Computed values

With HSE06, we obtain for Sr<sub>2</sub>MnTe<sub>2</sub>F<sub>2</sub>(110) [No. 115] (MnF<sub>2</sub> termination above Sr<sub>2</sub>Te<sub>2</sub>, from the bulk band edges) a conduction band minimum below the vacuum level of 4.12 eV.
With r²SCAN+rVV10, we obtain for LaAgTeS(10-17) [No. 166] (Ag termination above La, from the bulk band edges) a conduction band minimum below the vacuum level of 2.81 eV.
Calculations on the (10-1) surface of CaLaCrWO6 [Pc] (ending in half a plane of O over 2 O, O, CaLaCrW, O and 2 O, from the bulk band edges) with HSE06 yield a conduction band minimum below the vacuum level of 2.88 eV.
Calculations on tetragonal LiErO<sub>2</sub>(101) (Li termination above O, from the bulk band edges) with r2SCAN (remark: 4f levels left out) yield a conduction band minimum below the vacuum level of 0.86 eV.
Calculations on Sr<sub>6</sub>YRh(BO<sub>3</sub>)<sub>6</sub>(10-11) [No. 148] (a half layer of YO<sub>2</sub> termination above B, from the bulk band edges) with r2SCAN yield a conduction band minimum below the vacuum level of 2.18 eV.
Calculations on the (10-1) surface of Sr2DyRuO6 [P21/c] (ending in O over O and O, from the bulk band edges) with r2SCAN (remark: 4f levels left out) yield a conduction band minimum below the vacuum level of 4.24 eV.
With r²SCAN+rVV10, we obtain for the (0001) surface of HgP2 [P63/mmc] (ending in P over P, from the bulk band edges) a conduction band minimum below the vacuum level of 4.67 eV.
Calculations on Cd<sub>2</sub>Sn<sub>2</sub>SbP<sub>3</sub>(100) [No. 5] (a half layer of P termination above Cd, from the bulk band edges) with HSE06 yield a conduction band minimum below the vacuum level of 4.57 eV.
With r2SCAN, we obtain for InAl<sub>3</sub>As<sub>4</sub>(110) [No. 215] (As termination above 2 Al, from the bulk band edges) a conduction band minimum below the vacuum level of 3.66 eV.
With HSE06, we obtain for YAg(CO<sub>3</sub>)<sub>2</sub>(11-1) [No. 15] (O termination above CO, O, Ag, O and YCO<sub>2</sub>, from the bulk band edges) a conduction band minimum below the vacuum level of 4.26 eV.
Calculations on double perovskite La<sub>2</sub>MgIrO<sub>6</sub>(11-3) (O termination above 3 O, from the bulk band edges) with HSE06 yield a conduction band minimum below the vacuum level of 3.60 eV.
Calculations on Cs<sub>2</sub>P<sub>3</sub>(001) [No. 69] (a half layer of Cs termination above P, from the bulk band edges) with r²SCAN+rVV10 (remark: The ionisation energy lies outside the usual range, so it may be wrong) yield a conduction band minimum below the vacuum level of 0.39 eV.
Calculations on the (01-12) surface of SrNiF6 [R-3m] (ending in F over 2 F, from the bulk band edges) with HSE06 yield a conduction band minimum below the vacuum level of 6.82 eV.
Calculations on beta-SnSe(111) (SnSe termination above SnSe, from the bulk band edges) with r²SCAN+rVV10 yield a conduction band minimum below the vacuum level of 4.31 eV. As measured, SnSe (orthorhombic (GeS-type, Pnma)) has an electron affinity of 4.03 eV ((100) face, photoemission plus optical absorption).
Calculations on the (010) surface of BaBi2B4O10 [P21/c] (ending in half a plane of O over O, BaBO2, B, BO, Bi, O, Bi, BO, 2 O, 2 O, BO, Bi, O, Bi, BO, B, BaBO2, O and 4 O, from the bulk band edges) with HSE06 yield a conduction band minimum below the vacuum level of 2.35 eV.
Calculations on ScCrO<sub>3</sub>(100) [No. 62] (2 O termination above ScO, from the bulk band edges) with r²SCAN+U yield a conduction band minimum below the vacuum level of 2.70 eV.
With r²SCAN+rVV10, we obtain for the (201) surface of BaBi2O4 [C2/m] (ending in Bi over O, from the bulk band edges) a conduction band minimum below the vacuum level of 1.53 eV.
With r2SCAN, we obtain for a (100)-oriented surface of Rh<sub>2</sub>O<sub>3</sub>(II) (O termination above Rh, from the bulk band edges) a conduction band minimum below the vacuum level of 4.01 eV.
With HSE06, we obtain for Ba<sub>2</sub>SrO<sub>3</sub>(103) [No. 71] (O termination above Ba<sub>2</sub>SrO, from the bulk band edges) a conduction band minimum below the vacuum level of 0.41 eV.
Calculations on the (101) surface of Na4CoO4 [P-1] (ending in Na over NaO, from the bulk band edges) with r²SCAN+U yield a conduction band minimum below the vacuum level of 2.11 eV.
Calculations on NH<sub>4</sub>AgMoS<sub>4</sub>(100) [No. 82] (S termination above S and H, from the bulk band edges) with HSE06 yield a conduction band minimum below the vacuum level of 4.43 eV.
With HSE06, we obtain for Cu<sub>2</sub>ZrTe<sub>2</sub>S(100) [No. 12] (Cu termination above TeS, from the bulk band edges) a conduction band minimum below the vacuum level of 3.97 eV.
With r2SCAN, we obtain for AgZnPO<sub>4</sub>(010) [No. 14] (ZnO<sub>2</sub> termination above O, from the bulk band edges) a conduction band minimum below the vacuum level of 4.26 eV.
Calculations on scheelite-type KTcO<sub>4</sub>(001) [No. 88] (2 O termination above KTc, from the bulk band edges) with HSE06 yield a conduction band minimum below the vacuum level of 3.97 eV.
With r²SCAN+U, we obtain for Cs<sub>2</sub>KFeF<sub>6</sub>(100) [No. 225] (F termination above 2 Cs, from the bulk band edges) a conduction band minimum below the vacuum level of 2.35 eV.
Calculations on a (10-11)-oriented surface of nowackiite (Cu<sub>6</sub>Zn<sub>3</sub>As<sub>4</sub>S<sub>12</sub>) (Zn termination above As (out of AsS), S (out of ZnS) and AsS, from the bulk band edges) with r2SCAN yield a conduction band minimum below the vacuum level of 3.82 eV.
Calculations on double perovskite Ba<sub>2</sub>TmNbO<sub>6</sub>(110) (2 O termination above Ba<sub>2</sub>TmNbO<sub>2</sub>, from the bulk band edges) with r2SCAN (remark: 4f levels left out) yield a conduction band minimum below the vacuum level of 2.51 eV.
Calculations on K<sub>2</sub>PdP<sub>2</sub>(010) [No. 63] (K termination above 2 P, from the bulk band edges) with HSE06 (remark: The ionisation energy lies outside the usual range, so it may be wrong) yield a conduction band minimum below the vacuum level of 0.36 eV.
Calculations on a (110)-oriented surface of sphene (CaTiSiO<sub>5</sub>) [No. 15] (O termination above CaSiO, from the bulk band edges) with HSE06 yield a conduction band minimum below the vacuum level of 4.15 eV.
With HSE06, we obtain for the (001) surface of AgBi3S5 [C2/m] (ending in half a plane of Ag over S, from the bulk band edges) a conduction band minimum below the vacuum level of 4.12 eV.
With r²SCAN+rVV10, we obtain for the (001) surface of C2H6CdO6 [P21/c] (ending in HO over half a plane of H, H and CO, from the bulk band edges) a conduction band minimum below the vacuum level of 1.99 eV.
Calculations on GeAsP(001) [No. 4] (As termination above P, from the bulk band edges) with r²SCAN+rVV10 yield a conduction band minimum below the vacuum level of 4.39 eV.